Compound; Symmetry; Case; observed; Method; Remark; top zone-centre optical mode [cm^-1]
copper aluminum ditelluride; No. 6; under 2 GPa pressure; -; rev-vdW-DF2+U; "doubtful; without LO-TO splitting"; 350
Li₂BaCdSb₂; No. 12; -; -; AM05; "doubtful: this method may have relaxed the cell to another structure than the given one; without LO-TO splitting"; 333
Sn5GeSi4C2; Cm; +2% biaxial strain in the (001) plane; -; PET-MAD-S 1.6 (machine-learned potential); without LO-TO splitting; 764
Rh₃CoGa₂; No. 10; -; -; DFT (PBEsol); "doubtful: it relaxed to a cell whose proportions differ from the given one's by over 8%; without LO-TO splitting"; 249
K2CaIBr3; Cm; +3% uniaxial strain along [010]; -; r2SCAN meta-GGA; without LO-TO splitting; 201
NaCl₂F; No. 123; -; -; DFT (PBEsol); without LO-TO splitting; 475
palladium monogermanide; No. 198; under 10 GPa pressure; -; PET-OMAD-S (machine-learned potential); without LO-TO splitting; 225
CsSnO6I; P312; -; -; r2SCAN meta-GGA; without LO-TO splitting; 682
HfZrTi2Ni4Ge4; Pm; +2.25% shear strain between [010] and [001]; -; HSE06 hybrid DFT; without LO-TO splitting; 298
ScSnIO6; P312; +1.2% biaxial strain in the (0001) plane; -; r2SCAN meta-GGA; without LO-TO splitting; 641
TlAlPAs; No. 160; -; -; DFT (PBEsol); without LO-TO splitting; 408
In₂Al₂PSb₃; No. 160; -; -; HSE06 hybrid DFT; without LO-TO splitting; 418
Sc₂PbSb; No. 166; -; -; MACE-MPA-0 (machine-learned potential); without LO-TO splitting; 196
Cu₂HgSiSTe₂Se; No. 8; sheared by +3.6% between the [001] and [010] axes; -; PET-OMat-S (machine-learned potential); without LO-TO splitting; 441
high-temperature hexagonal barium aluminate; -; -1.5% uniaxial strain parallel to [11̄00]; -; HSE06 hybrid DFT; without LO-TO splitting; 971
LaBi2; Pnma; -; -; DFT (PBEsol); without LO-TO splitting; 124
YOsH₆; No. 166; -; -; MACE-MPA-0 (machine-learned potential); "doubtful: it relaxed to a cell whose proportions differ from the given one's by over 8%; without LO-TO splitting"; 2012
MgZnO2; R3m; at 4 GPa; -; r2SCAN meta-GGA; without LO-TO splitting; 575
WGe2; I4/mmm; -1% biaxial strain in the (001) plane; -; SevenNet-l3i5 (machine-learned potential); without LO-TO splitting; 266
bromine monochloride; No. 63; +1% (100) biaxial strain, out-of-plane dimension fixed; -; PBEsol+D4; "doubtful: it relaxed to a cell whose proportions differ from the given one's by over 8%; without LO-TO splitting"; 283
Mg₃NBi; No. 221; under 5 GPa pressure; -; r2SCAN meta-GGA; without LO-TO splitting; 479
ZnPt₂In; No. 25; (010) biaxial strain, ε = +1%; -; r2SCAN meta-GGA; without LO-TO splitting; 193
barium disilicide; No. 212; (001) biaxial strain, ε = -1.2%; BaSi2 (orthorhombic, Pnma): highest zone-centre phonon 486 cm⁻¹ (film, Raman microscopy); PBEsol+D3(BJ)-ATM+SOC; without LO-TO splitting; 405
Be₂CuInTe₄; No. 121; cell parameters taken from Be₂CuGaTe₄; -; DFT (PBEsol); without LO-TO splitting; 482
AlIn3NP3; Cm; +3.6% shear strain between [100] and [010]; -; GFN1-xTB (tight binding); without LO-TO splitting; 524
magnesium telluride; No. 160; -; -; r2SCAN meta-GGA; without LO-TO splitting; 272
VB₃; No. 12; -; -; PET-OMat-S (machine-learned potential); without LO-TO splitting; 871
PdV₂O₆; No. 2; cell parameters taken from CuV₂O₆; -; DFT (PBEsol); without LO-TO splitting; 932
KAlH₂; No. 63; -; -; PET-OMat-S (machine-learned potential); without LO-TO splitting; 1584
HgMg₅S₄Te₂; No. 146; -; -; PET-MAD-S 1.6+D3(BJ) (machine-learned potential); without LO-TO splitting; 361
anti-ThCr2Si2-type La₂BiO₂; -; (001) biaxial strain, ε = -1.6%; -; DFT (PBEsol); without LO-TO splitting; 454
Y₂NiSi; No. 38; -; -; HSE06 hybrid DFT; without LO-TO splitting; 298